Formula	Symmetry	Theory	Remark	Result	lab value
Rb2Hg3Sn2F12	C2/m	DFT-HSE06	-	theoretical band gap E_g 3.2 eV	-
SmCrO3	#62	DFT-r2SCAN	-	cell volume per atom 11 Å^3/atom	SmCrO3 (Pm-3m): volume = 11.50 Å³/atom (diffraction)
Na2AlBS4	#5	r²SCAN+rVV10	-	energy relative to competing phases 45 meV/atom	-
LiAlSiSe4	#23	r²SCAN+rVV10	-	ρ_calc 3.54 g/cc; energy relative to competing phases 32 meV/atom; E_coh per atom 3.89 eV atom⁻¹	-
RhTeCl	Pmmn	DFT-HSE06	-	theoretical band gap E_g 0.0 eV	RhTeCl (Cm): band gap = 0.7 eV (295 K, transmission EELS onset)
GaF3	R-3c	r²SCAN+U	-	cell volume per atom 12 Å^3/atom	volume = 11.77 Å³/atom (293 K, diffraction)
HgVO3	#2	r²SCAN+rVV10	without LO-TO splitting	highest phonon wavenumber at q = 0 (without LO–TO splitting) 995 cm⁻¹	-
PtBr2F	#71	r²SCAN, from the optical spectrum	-	plasma frequency of the conduction electrons 3.38 eV	-
delta-Mg(BH4)2	-	DFT-r2SCAN	-	ρ_calc 0.95 g/cc; energy relative to competing phases 31 meV/atom; E_coh per atom 3.20 eV atom⁻¹	density = 0.987 g/cm³ (δ)
Na2CoH5	#123	r²SCAN with independent particles and r²SCAN's gap, where absorption reaches 1 per μm	by direct transitions alone, 0.68 eV above the indirect gap	photon energy at which the absorption coefficient reaches 1 μm⁻¹ 1.70 eV	-
Rb2Te	#62	a calculation of effective masses (r²SCAN on HSE06+D3's structure, without spin-orbit coupling)	-	⟨m_h*⟩ 3.72 m_e; conduction-band density of states effective mass 0.27 m_e; electron effective mass in the lightest direction 0.27 m_e; m*_e along the heaviest axis 0.29 m_e; interband spacing to the next-higher band at the electron band edge 0.88 eV; hole DOS mass 3.70 m_e	-
NaTl2GaF6	R-3m	DFT-r2SCAN	-	ρ_calc 6.61 g/cc; energy relative to competing phases 26 meV/atom; E_coh per atom 3.93 eV atom⁻¹	-